DFT results

formula	space group	system	functional	remark	result	measured
zinc-blende GaN	F-43m	-	PET-OMat-S+D3(BJ) (machine-learned potential)	-	volume 11.5 A^3/atom	GaN (P63mc): volume 11.52 Å³/atom (diffraction)
PtNiCu2	Pmm2	-	EAM (force field)	-	lowest optical-branch frequency at the BZ center (negative for an imaginary mode) 84.95 cm^-1	-
galena (lead sulphide)	-	(110) face, 8.5-Å-thick slab	PBEsol	doubtful: it includes the strain energy of another functional's geometry	specific surface energy 0.35 J/m^2	-
jadeite (NaAlSi2O6)	C2/c, No. 15	neutral Si monovacancy (VSi), 40-atom supercell	PBEsol	doubtful	maximum spin magnetic moment on a single atom 0.703 μ_B	-
ordered WS0.5Se1.5	P3m1, No. 156	neutral S-on-Se antisite (SSe) (site 3 of 3), 24-atom supercell	HSE06@PBE	-	theoretical max. energy gap near EF 1.304 eV; theoretical gap between the highest occupied and lowest unoccupied levels 1.304 eV	-
HfZr5N6	C2/m, No. 12	neutral N interstitial (N_i), 24-atom supercell	r2SCAN+D3(BJ)	-	electronic density of states near the Fermi level (within about 0.4 eV) 0.255 states/eV per atom	-
NbWMo2S8	P1, No. 1	neutral S monovacancy (VS) (site 3 of 8), 24-atom cell, μi = μi(pure element)	PBE+D3(BJ)	doubtful: it relaxed to a cell whose proportions differ from the given one's by over 8%	energy of formation 3.65 eV	-
orthorhombic magnesium germanium nitride	Pna21, No. 33	In-for-Mg substitution (InMg), 1 of 8 replaced	r2SCAN+D3(BJ)	doubtful: it includes the strain energy of another functional's geometry	substitution energy 4.15 eV	-
(100) orthorhombic platinum monosilicide surface	Pnma, No. 62	5.6-Å-thick slab	revPBE	-	theoretical band-gap energy 0.00 eV	bulk PtSi (B31, Pnma): band gap 0 eV (a metal, no gap)
aluminium nitride	-	-	rVV10	-	theoretical minimum direct band gap 4.215 eV	band gap 6.2 eV (2H, direct)
SnPtSSe3	P3m1	Cl substituting for Se (site 1 of 3), 1 in 12	rev-vdW-DF2	doubtful	electronic density of states near the Fermi level (within about 0.4 eV) 0.229 states/eV per atom	-
Al5PSbAs3	Cm	-	PBEsol	-	theoretical band-gap energy 0.65 eV	-